First-principles data

VAu3 (Pm-3m), on the lattice of VPt3 by SOGGA -> bulk elastic modulus 331 GPa
AgCrTi2 (P4/mmm) by vdW-DF3-opt2 -> near-Fermi-level density of states (DOS, window half-width ≈ 0.2 eV) 0.928 states/eV per atom, ⟨vF⟩ 2.987 10⁵ m/s
PdNi3PtY (Imma) by SevenNet-0 (machine-learned potential) -> bulk elastic modulus 156 GPa
V5NbTa8 (Pm) by DFT-PBEsol -> V/N 16.0 A^3/atom
B5PAs4 (R3m) by DFT-r2SCAN -> mh* (harmonic average over directions) 0.231 m₀
auricupride (Cu3Au) by DFT-PBEsol -> V/N 13.0 A^3/atom; vs expt.: volume 13.08 Å³/atom (diffraction)
SnPbTi4 (P-6m2) by SevenNet-0 (machine-learned potential) -> V/N 18.9 A^3/atom
Pt5Ir2Ge3Si5 (R3m) by DFT-PBEsol -> near-Fermi-level density of states (DOS, window half-width ≈ 0.4 eV) 0.469 states/eV per atom
SbNS2F6 (C2/m), at 4 GPa by PET-OMat-S+D3(BJ) (machine-learned potential) -> V/N 14.4 A^3/atom
HfTi2CrN4 (R3m), 8 GPa by DFT-r2SCAN -> magnetization M 0.29 μB/atom
Co6TaTi5 (Cmmm) by EAM (force field) -> V/N 14.2 A^3/atom
lutetium(III) selenide (Lu2Se3) (R-3m), constrained to the Lu2S3 lattice by r2SCAN+D3(BJ) -> mh* (harmonic average over directions) 0.440 m₀, median optical transition energy 5.124 eV
Ag2Ni3Co (P3m1) by MACE-MPA-0 (machine-learned potential) -> single-crystal elastic constant C44 30.98 GPa, νH 0.350, longitudinal acoustic velocity (polycrystalline average) 4.727 km s⁻¹, shear sound speed (polycrystalline) 2.269 km s⁻¹, Debye temperature from elastic constants 319.7 K
ZnPt5Fe2 (I4/mmm), FM state by DFT-HSE06 -> magnetization M 1.04 μB/atom
GaIrNbLi (F-43m) by MVS -> calculated direct band gap 1.365 eV
NiIr2Cu3 (Pmmm) by DFT (LDA) -> wavenumber of the lowest-lying optical phonon at the Brillouin zone centre (negative if imaginary) 77.45 cm^-1
hafnium germanate (HfGeO4) (I-4m2), constrained to the TiGeO4 lattice by SevenNet-l3i5+D3(BJ) (machine-learned potential) -> single-crystal elastic constant C11 439.6 GPa, single-crystal elastic constant C12 201.1 GPa, single-crystal elastic constant C13 228.8 GPa, single-crystal elastic constant C33 290.0 GPa, single-crystal elastic constant C44 -44.93 GPa
SnHf4S5Se5 (P3m1) by SevenNet-0+D3(BJ) (machine-learned potential) -> single-crystal elastic constant C44 11.41 GPa, νH 0.265
Cu2Pt3Ba (P6/mmm) by DFT (LDA) -> single-crystal elastic constant C33 266.5 GPa, single-crystal elastic constant C44 66.90 GPa, νH 0.310, longitudinal acoustic velocity (polycrystalline average) 4.303 km s⁻¹, shear sound speed (polycrystalline) 2.256 km s⁻¹, Debye temperature from elastic constants 291.4 K
Al4RhCoIr (Amm2), (001) biaxial strain, ε = +2% by DFT-PBEsol -> near-Fermi-level density of states (DOS, window half-width ≈ 0.2 eV) 0.470 states/eV per atom, strain energy Es 11.68 meV atom⁻¹, average of the two in-plane principal stresses (tension taken as positive) 6.316 GPa
WMoO6 (R3m), -0.5% biaxial strain in the (0001) plane by HSE06+BSE -> binding energy of the lowest zero-momentum exciton 0.578 eV, refractive index at 589 nm including excitonic effects 2.423
LuTlTe2 (P63/mmc) by DFT-PBEsol -> single-crystal elastic constant C33 68.46 GPa, single-crystal elastic constant C44 25.85 GPa, νH 0.257, longitudinal acoustic velocity (polycrystalline average) 2.807 km s⁻¹, shear sound speed (polycrystalline) 1.605 km s⁻¹, Debye temperature from elastic constants 167.3 K
C10H12N2 (Cc), at 1 GPa by HSE06+D3(BJ) -> calculated direct band gap 3.916 eV
V2MnBaK2O8 (P-3m1) by DFT-PBEsol (remark: doubtful) -> mh* (harmonic average over directions) 6.751 m₀